Calculated properties

Ta2SiC [Immm]
functional: HISS
atomic volume: 14.4 Å³/atom

gold aluminum selenide AuAlSe2 [P42/m]
functional: DFT (LDA)
atomic volume: 25.7 Å³/atom

Cd2OS [P3m1], 1 GPa
functional: PET-MAD-S 1.6 (machine-learned potential)
atomic volume: 20.1 Å³/atom

ordered Al0.8Ga0.2 [I4/m]
functional: DFT-HSE06
atomic volume: 16.6 Å³/atom

YPd2CuGa2 intermetallic [P-3m1]
functional: DFT-PBEsol
atomic volume: 16.6 Å³/atom

HgCdSSe [R3m]
functional: DFT-r2SCAN
atomic volume: 27.4 Å³/atom

Ti2AgPdGa2 intermetallic [P-6m2], 12 GPa
functional: r²SCAN+SOC
atomic volume: 14.5 Å³/atom

MgTaZn2 [Fm-3m]
functional: DFT-PBEsol
atomic volume: 15.9 Å³/atom

Al5P3AsSb [R3m]
functional: DFT-PBEsol
atomic volume: 22.5 Å³/atom

barium aluminum lead oxide BaAl2PbO6 [R-3]
functional: r²SCAN+rVV10
atomic volume: 14.7 Å³/atom

MgAg2Sn intermetallic [P4/mmm]
functional: SevenNet-l3i5 (machine-learned potential)
atomic volume: 20.3 Å³/atom

GeO2 [C2/c]
functional: rigid-ion Morse (force field)
atomic volume: 14.2 Å³/atom
observed: GeO2 (P42/mnm): volume = 9.21 Å³/atom (diffraction)

scandium gold telluride ScAuTe2 [R3m]
functional: MACE-MPA-0 (machine-learned potential)
atomic volume: 29.4 Å³/atom

barium strontium tantalum oxide BaSrTa4O12 [P2/m]
functional: SOGGA
atomic volume: 13.4 Å³/atom

potassium sodium iridium hydride K2NaIrH6 [Fm-3m]
functional: r²SCAN+D3(BJ)
atomic volume: 12.5 Å³/atom

Sr2Ta2O7 (strontium pyrotantalate) [Cmcm]
functional: r²SCAN+SOC
atomic volume: 14.0 Å³/atom
observed: Sr2Ta2O7 (Cmc21): volume = 13.84 Å³/atom (diffraction)

F [R-3m]
functional: HSE06+D3
remark: doubtful: two programs disagree under rVV10
atomic volume: 15.8 Å³/atom

CaGa2SiN4 [I-42m], at 3 GPa
functional: SevenNet-l3i5 (machine-learned potential)
atomic volume: 11.8 Å³/atom

sodium beryllium nitride NaBeN [Cmce]
functional: DFT-PBEsol
atomic volume: 10.9 Å³/atom

Ti4Bi2Sb5As [Amm2]
functional: DFT-HSE06
atomic volume: 21.2 Å³/atom

BaLa2InN [P4/mmm]
functional: r²SCAN+SOC
atomic volume: 29.4 Å³/atom

FeB-type hafnium monosilicide [Pnma]
functional: DFT-PBEsol
atomic volume: 16.7 Å³/atom
observed: volume = 16.97 Å³/atom (diffraction)

indium gallium phosphide In2GaP3 [I-4m2], (001) plane strained biaxially by -1.5%
functional: DFT-PBEsol
atomic volume: 23.2 Å³/atom

zirconium titanium selenide ZrTi2Se6 [R-3], (0001) plane strained biaxially by +1.5%
functional: GFN1-xTB (tight binding)
remark: doubtful: it relaxed to a cell whose proportions differ from the given one's by over 8%
atomic volume: 21.0 Å³/atom